rock salt LaTe by GGA-PBEsol -> D_calc 6.784 g/cm³, mean nearest-neighbor separation 3.195 Å, lattice parameter a 6.390 Å, average distance from the La site to its 6 nearest neighbors 3.195 Å; vs experimental value: density = 6.68 g/cm³ (cubic, theoretical density), a = 6.429 Å (NaCl type)
half-Heusler ScPdSb (space group F-43m, no. 216), at 1.5 GPa by GGA-PBEsol -> cell volume per atom 21 Å³ per atom
CdCl2 (space group R-3m, no. 166), +2.4% uniaxial strain along [11-20], other dimensions held by PBE+D3(BJ) -> E_strained − E_unstrained 1.663 meV/atom, longitudinal stress in uniaxial tension (+) or compression (−) 1.212 GPa
Ga2ScInN4 (space group R-3m) by GGA-PBEsol -> orientationally averaged effective hole mass (harmonic average) 0.703 m₀
w-AlN, +1% biaxial strain in the (0001) plane by PET-MAD-S 1.6 (machine-learned potential) -> cell volume per atom 11 Å³ per atom; vs experimental value: unstrained AlN (P63mc): volume = 10.43 Å³/atom (diffraction)
fluorite-type SrCl2 (space group Fm-3m), at 4.5 GPa by HSE06@PBE -> calculated VBM–CBM gap 6.8 eV; vs experimental value: SrCl2 (Fm-3m) at ambient pressure: band gap = 7.5 eV
T2-MgAl2C2 (space group P-3m1), -1% uniaxial strain along [11-20] by PET-OMat-S (machine-learned potential) -> Tr(κ_L)/3 at 300 K 17.71 W m-1 K-1, in-plane (⊥ c) lattice thermal conductivity at 300 K 19.59 W m-1 K-1, lattice thermal conductivity parallel to c (300 K) 13.94 W m-1 K-1, average lattice thermal conductivity of the isotopically pure crystal at 300 K 18.22 W m-1 K-1
B2 SbIn by GGA-PBE -> calculated VBM–CBM gap 0.0 eV; vs experimental value: SbIn (cubic, F-43m): band gap = 0.18 eV (300 K)
ZrV3 (space group Fm-3m, no. 225) by LDA (remark: doubtful: it includes the strain energy of another functional's geometry) -> mixing enthalpy (reference states: V and Zr, both in space group Im-3m) 185.5 meV/atom
Rb (space group I4/mmm) by rev-vdW-DF2 -> cell volume per atom 86 Å³ per atom; vs experimental value: Rb (Im-3m): volume = 88.14 Å³/atom (77 K, diffraction)
RhAl3 (space group Pm-3m, no. 221) by r²SCAN -> direction-averaged ω_p 5.476 eV, ρ × λ (directional average) 13.37 10⁻¹⁶ Ω m², VRH Poisson's ratio 0.324, polycrystalline longitudinal elastic wave velocity v_l 6.604 km/s, transverse elastic wave velocity in the polycrystal 3.373 km/s, Debye temperature Θ_D from the average sound velocity 464.5 K
W2MoN3 (space group P-6m2, no. 187) by GGA-PBEsol -> lattice parameter a 2.845 Å, c lattice constant 8.586 Å, D_calc 13.96 g/cm³, mean nearest-neighbor separation 2.157 Å
Nb (space group Im-3m) by GGA-PBEsol (remark: doubtful) -> mean density of states in a window of roughly ±0.4 eV centred on E_F 1.350 states/eV per atom
ordered Ga0.5Al0.5N (space group P3m1, no. 156) by HSE06@PBE -> calculated smallest valence-to-conduction band gap at the same k-point 4.212 eV
TiTaVC2 (space group R3m, no. 160) by GGA-PBEsol -> lowest zone-center optical phonon frequency (negative if imaginary) 111.8 1/cm
B2 RuAl (space group Pm-3m, no. 221), -1% biaxial strain in the (001) plane by r²SCAN -> in-plane ρλ product 5.481 10⁻¹⁶ Ω m², (ρλ)_c 5.595 10⁻¹⁶ Ω m², E_strained − E_unstrained 3.088 meV/atom, mean in-plane stress (negative in compression) -3.775 GPa